Computed values

## SrMgZnN2 (space group I4mm)
HSE06 results
calculated electronic band gap: 0.90 eV

## Sr2OIBr (space group Ima2), -0.75% biaxial strain in the (100) plane
HSE06 results
calculated electronic band gap: 4.75 eV

## PbFCl-type lanthanum fluoroselenide (space group P4/nmm)
PBEsol results
calculated electronic band gap: 1.03 eV
observed: band gap = 2.3 eV (powder, diffuse reflectance)

## V4GaSiN2 (space group P-6m2)
r2SCAN results
calculated electronic band gap: 0.00 eV

## MoZn3 (space group Pmm2)
PBEsol+DMFT results
calculated electronic band gap: 0.00 eV

## Mg2CdHgSe4 (space group Pm), +0.5% biaxial strain in the (100) plane
DD-RSH-CAM results
calculated electronic band gap: 2.30 eV

## FeN4 (space group P-1)
r2SCAN results
calculated electronic band gap: 0.00 eV

## AgIn2BiI6 (space group R3)
TPSS results
calculated electronic band gap: 1.49 eV

## ordered In0.4Al0.6As0.6P0.4 (space group R3m), +0.5% biaxial strain in the (0001) plane
WC results
calculated electronic band gap: 1.32 eV

## ordered Cd0.25Hg0.75S0.25Te0.75 (space group Amm2), +0.8% biaxial strain in the (001) plane
HISS results
calculated electronic band gap: 0.48 eV

## Ga2SiS (space group I-42d), +2% uniaxial strain along [100]
r2SCAN results
calculated electronic band gap: 1.64 eV

## ordered Si0.25Ge0.75 (space group R-3m)
HSEsol results
calculated electronic band gap: 0.91 eV

## HfSSe (space group P3m1)
HSE12s results
calculated electronic band gap: 1.41 eV

## Pt3O8 (space group R-3)
HISS results
calculated electronic band gap: 0.00 eV

## Cs3TlF4 (space group R3m), +1% biaxial strain in the (0001) plane
MS2 results
calculated electronic band gap: 4.16 eV

## ordered In0.8Ga0.2P (space group I-4)
r²SCAN+SOC results
calculated electronic band gap: 1.20 eV
observed: In0.8Ga0.2P (alloy, F-43m): band gap = 1.54 eV (single crystal, 300 K, direct, absorption)

## CaNbB4 (space group P6/mmm)
r2SCAN results
calculated electronic band gap: 0.00 eV

## LaIrNi (space group Imma)
MS-B86bl results
calculated electronic band gap: 0.00 eV

## TiTaWAl (space group Imm2)
HSEsol+SOC results
calculated electronic band gap: 0.00 eV

## AgScMnCl6 (space group P312), on the lattice of KScMnCl6
revPBE0 results
calculated electronic band gap: 4.71 eV

## Ag2PdS2 (space group Cmc2_1)
LDA results
remark: doubtful: the gap is so narrow that the bands may be crossed or inverted
calculated electronic band gap: 0.11 eV

## Zn5SSe4 (space group I-4m2)
HSE03 results
calculated electronic band gap: 2.36 eV
observed: ZnS0.2Se0.8 (P63mc): band gap = 2.84 eV (nanostructure, UV-vis absorption edge)

## half-Heusler TiRhBi
HSE06 results
calculated electronic band gap: 1.29 eV

## InAl2NAs2 (space group P3m1), +3% biaxial strain in the (0001) plane
SCAN results
calculated electronic band gap: 0.00 eV